Crystal, Space group, System, expt., Functional, Remark, Result
trigonal Ga₆Se₅S, #156, -, -, rVV10, -, bulk modulus 32 GPa
CaAgGa2Si, Imm2, on the lattice of CaCuGa2Si, -, HSE12+SOC, -, calculated band gap 0.00 eV
monoclinic Sn₆S₃Te₂Se, #8, -, -, DFT (r2SCAN), -, volume 28.5 Å³ per atom
tetragonal CaLa₂Pd₃, #123, -, -, r2SCAN+SOC, -, density of states within about 0.4 eV of the Fermi level 0.567 states/eV per atom
LaY2In, Pmm2, -, -, HISS+SOC, -, density of states within about 0.2 eV of the Fermi level 0.961 states/eV per atom; mean Fermi velocity 2.809 10⁵ m/s
tetragonal ordered AgGa₀.₅Al₀.₅Se₂, #121, -, -, DFT (r2SCAN), -, lowest optical phonon at the zone centre (negative if imaginary) 42.47 cm⁻¹
hexagonal HgScAu₂Si₂, #187, +3% equibiaxial strain in (0001), -, DFT (r2SCAN), -, lattice constant a 4.354 Å; lattice constant c 6.954 Å; density 10.12 g/cm³; mean distance to the nearest neighbour 2.677 Å; shortest distance from Si to its first shell of neighbours 2.542 Å; longest distance from Si to its first shell of neighbours 2.817 Å
Cu2HgSnTe4, I-42m, -, -, MACE-MPA-0 (machine-learned potential), -, lowest optical phonon at the zone centre (negative if imaginary) 38.79 cm⁻¹
orthorhombic TaCr₂N, #65, -, -, hybrid DFT (HSE06), without LO-TO splitting, top optical phonon 634 cm⁻¹
GaAl2N3, P31m, -, "GaAl2N3 (alloy, P63mc): band gap 4.87 eV (film, optical transmittance and reflectance)", DFT (r2SCAN), -, calculated smallest direct gap 3.955 eV
black phosphorus (P), -, -, "highest zone-centre phonon 467 cm⁻¹ (orthorhombic A17 black phosphorus, Raman)", r2SCAN+D3(BJ), without LO-TO splitting, top optical phonon 481 cm⁻¹
Cu3S2, R32, on the lattice of Pd3S2, -, SCAN, "doubtful: the average over energy may be far from the value at the Fermi level itself, and can even change the other way", density of states within about 0.2 eV of the Fermi level 1.016 states/eV per atom
ilmenite-type calcium metaplumbate, -, -, -, TM, doubtful, hole mass (harmonic mean over directions) 2.485 m_e
CaMg2Te3, C2/m, -, -, PET-OMAD-S (machine-learned potential), -, volume 27.4 Å³ per atom
Y4CS3, I4/mmm, -, -, r2SCAN+SOC, -, volume 20.2 Å³ per atom
WRu2Si, P4/mmm, -, -, DFT (LDA), -, bulk modulus 325 GPa
monoclinic ordered BiSbS₀.₅Se₀.₅Te₂, #8, -, -, rVV10, doubtful: the gap is so narrow that the bands may be inverted, mean electron mass 0.15 electron masses
tetragonal CsAgH₃, #139, -, -, DFT (r2SCAN), -, lowest optical phonon at the zone centre (negative if imaginary) 49.48 cm⁻¹
tetragonal La₂InCd, #123, -, -, DFT (r2SCAN), -, density of states within about 0.2 eV of the Fermi level 0.999 states/eV per atom; mean Fermi velocity 2.576 10⁵ m/s
rhombohedral scandia, #148, -, "Sc2O3 (cubic, Ia-3): band gap 6.0 eV", hybrid DFT (HSE06), -, calculated smallest direct gap 5.938 eV
orthorhombic ordered CaCd₀.₅Zn₀.₅Se₂, #38, -, -, DFT (r2SCAN), -, mean electron mass 0.22 electron masses
TiPdNiSn, F-43m, -, -, AM05, -, volume 15.1 Å³ per atom
tetragonal CdHfN₂, #141, -, -, DFT (LDA), -, energy of formation -1.03 eV per atom
Ba3Fe2S6, I4/mmm, -, -, DFT-PBEsol, not the ground state, energy of formation -1.32 eV per atom